Calculated properties

In experiments on C24H12Cl4N4O2S8 (P-1), the volume is 13.26 Å³/atom (293 K, diffraction). According to DFT-LDA, C24H12Cl4N4O2S8 [P-1] has a cell volume per atom of 11.7 A^3/atom.

According to r2SCAN+rVV10, Bi2PbTe2Se2 [P2/m] has a cell volume per atom of 32.1 A^3/atom.

At the GGA-PBEsol level, Zr2PtRu3Si4 (zirconium platinum ruthenium silicide) [P-4m2] shows a cell volume per atom of 15.5 A^3/atom.

At the EAM (force field) level, Ta3W13 intermetallic [Amm2] (+2% uniaxial strain along [010]) shows a cell volume per atom of 16.3 A^3/atom.

According to GGA-PBEsol, Ag7Ga [Fmmm] has a cell volume per atom of 16.5 A^3/atom.

Experimentally, RuTa (Pm-3m) has a volume of 16.19 Å³/atom (diffraction). According to LAK, CsCl-type RuTa has a cell volume per atom of 16.4 A^3/atom.

According to r²SCAN, ordered Ge0.2Si0.8 [I41/amd] has a cell volume per atom of 20.6 A^3/atom.

At the rev-vdW-DF2 level, As2OS2 [C2/m] shows a cell volume per atom of 18.9 A^3/atom.